DFT results

## cesium tetrafluoromanganate(II) in I4/mmm
r2SCAN0 results
largest spin moment on one atom: 4.669 μB

## In4GaN5 in I4/m, uniaxial strain ∥ [100]: +0.8%
MACE-MPA-0 (machine-learned potential) results
energy relative to the unstrained cell: 0.489 meV/atom
uniaxial stress, positive in tension: 1.571 GPa

## BST 50/50 in Pmm2
evGW0@r2SCAN results
theoretical smallest direct gap: 4.465 eV
measured: BaSrTi2O6 (alloy, Pm-3m): smallest direct gap 3.96 eV (film, optical transmittance)

## SnMo3S2Se6 in P3m1
HLE17 results
density of states within about 0.4 eV of the Fermi level: 0.216 states/eV per atom